Computed values

TaMo₇ (Immm) by PET-MAD-S 1.6 (machine-learned potential) -> arithmetic mean of the Voigt and Reuss shear moduli 97.60 GPa, Young's modulus (Voigt–Reuss–Hill average) 247.4 GPa, νH 0.267, polycrystalline longitudinal elastic wave velocity vl 5.273 km/s, transverse wave speed cT in a polycrystalline solid 2.972 km/s, Debye temperature derived from elastic moduli 390.5 K
MgPd₃ (Pmmn), 6 GPa by r2SCAN meta-GGA -> maximum first-shell bond length around palladium 2.799 Å, relative volume variation -3.749 %
SiSSe (P21/c), +1% uniaxial strain along [001] by PET-OMAD-S+D3(BJ) (machine-learned potential) -> average volume per atom 22.7 Å3/atom
NaMgSb (P4/nmm), +1% uniaxial strain along [110] by DFT (PBEsol) -> theoretical minimum vertical band gap 1.121 eV
Li₄SrCS (P6̄m2) by DFT (PBEsol) (remark: doubtful: the gap is so narrow that the bands may be inverted) -> CBM effective mass 0.26 m_0
Pt₆NiBi (P4/mmm) by HSE03 (remark: doubtful: the run may have ended in a false, metastable or unconverged electronic or spin state) -> lowest optical-branch frequency at the BZ center (negative for an imaginary mode) -172.2 1/cm
Sc₂InS (R3̄m) by MACE-MPA-0 (machine-learned potential) (remark: without LO-TO splitting) -> highest phonon wavenumber at q = 0 (without LO–TO splitting) 307 1/cm
In₂Sn₇ (P3̄1m) by r2SCAN meta-GGA -> density of states within about 0.2 eV of the Fermi energy 0.421 states/eV per atom
GaNF (C2/m) by HSE06 hybrid DFT -> theoretical minimum vertical band gap 4.090 eV
MnTe2 (Cmce), -1.6% biaxial strain in the (001) plane by DFT-LDA -> average volume per atom 22.8 Å3/atom [measured: unstrained MnTe2 (Pa-3): volume = 27.89 Å³/atom (diffraction)]
ordered Ga₀.₂Al₀.₈As₀.₂Sb₀.₈ (Imm2), 4 GPa by TASK -> CBM effective mass 0.23 m_0
SiSb2Te4 (R-3m), R-3m order with 40% unlike pairs by HSE06 hybrid DFT -> theoretical band-gap energy 0.42 eV
ZrCrNb₂C₄ (C2/m) by DFT (PBEsol) -> magnetization M 0.22 μ_B/atom
Sb2PBi (I-42d) by r2SCAN meta-GGA -> average volume per atom 26.6 Å3/atom
Na2BrI (R-3m), P2/m order with 50% unlike pairs by DFT-LDA (remark: doubtful: it includes the strain energy of another functional's geometry) -> E − E(R3̄m ordering) 0.012 meV/atom
Nb₂Se₅ (Pmmn) by r2SCAN+rVV10 -> CBM effective mass 0.51 m_0
FeSb₂O₆ (P4₂/mnm) by HSE06 hybrid DFT -> max. atomic spin moment ms 3.709 Bohr magnetons
YScSi (I4/mmm) by DFT (PBEsol) -> E_f -0.70 eV atom⁻¹
monoclinic Li₂CoS₂O₈ by PBE+U -> lattice parameter a 5.020 Å, b 8.176 Å, unit-cell parameter c 8.901 Å, lattice parameter β (conventional cell) 121.3 ° [measured: a = 4.979, b = 8.111, c = 8.783 Å (powder diffraction, on the paper's own axes)]
Pb3CdSe2Te2 (R-3m), -0.75% biaxial strain in the (11-20) plane by r2SCAN meta-GGA -> average volume per atom 30.1 Å3/atom
Ac₂HfN₂Se₂ (I4/mmm) by SevenNet-0 (machine-learned potential) -> elastic stiffness coefficient c44 30.41 GPa, νH 0.299, polycrystalline longitudinal elastic wave velocity vl 4.261 km/s, transverse wave speed cT in a polycrystalline solid 2.282 km/s, Debye temperature derived from elastic moduli 274.0 K
Pb₂FeTaO₆ (P4/mmm) by rMS-RPBEl (remark: not the ground state) -> E_f -1.57 eV atom⁻¹
Rb₂MnFeC₆N₆ (Fm3̄m), +1% uniaxial strain parallel to [111] by DFT (PBEsol) -> lattice parameter a 9.894 Å, theoretical density 3.003 g/cm³, average nearest-neighbour interatomic distance 1.560 Å, smallest first-neighbour distance of manganese 1.907 Å, maximum first-shell bond length around manganese 1.907 Å, ⟨ε⊥⟩ -0.480 %
Mg2ScPd3 (P4/mmm) by BEEF-vdW -> lowest optical-branch frequency at the BZ center (negative for an imaginary mode) 80.86 1/cm
K₂Ga₂As₃ (P2₁/c) by HSE06 hybrid DFT -> theoretical band-gap energy 1.83 eV
CaFeNiSi₂ (I4̄m2), -3% isotropic strain within the (001) plane by MACE-MPA-0 (machine-learned potential) -> average volume per atom 14.9 Å3/atom
PdCu₂Si (I4̄m2) by RPA@r2SCAN -> energy relative to the I4/mmm phase -6.99 meV/atom
VWMoMn (F-43m) by DFT (PBEsol) -> theoretical band-gap energy 0.00 eV
LaAuCuGa₂ (P4/nmm), +1% (001) biaxial strain, out-of-plane dimension fixed by r2SCAN meta-GGA (remark: doubtful) -> total energy per atom referenced to zero strain 2.493 meV/atom
Y3CoZn2 (P4/mmm), at 2 GPa by SevenNet-0 (machine-learned potential) -> average volume per atom 20.9 Å3/atom
ordered Mg₀.₅Zn₀.₅LaIn (Cmme) by DFT (PBEsol) (remark: doubtful: it relaxed to a cell whose proportions differ from the given one's by over 8%) -> E_f -0.33 eV atom⁻¹
Ag₂Sb₂MnSe₆ (C2/c) by MACE-MPA-0 (machine-learned potential) -> arithmetic mean of the Voigt and Reuss shear moduli 12.81 GPa, Young's modulus (Voigt–Reuss–Hill average) 32.39 GPa, ω_max(Γ) of the simulation cell 212.2 1/cm, E − E(C2/m ordering) -3.311 meV/atom, νH 0.264, polycrystalline longitudinal elastic wave velocity vl 2.583 km/s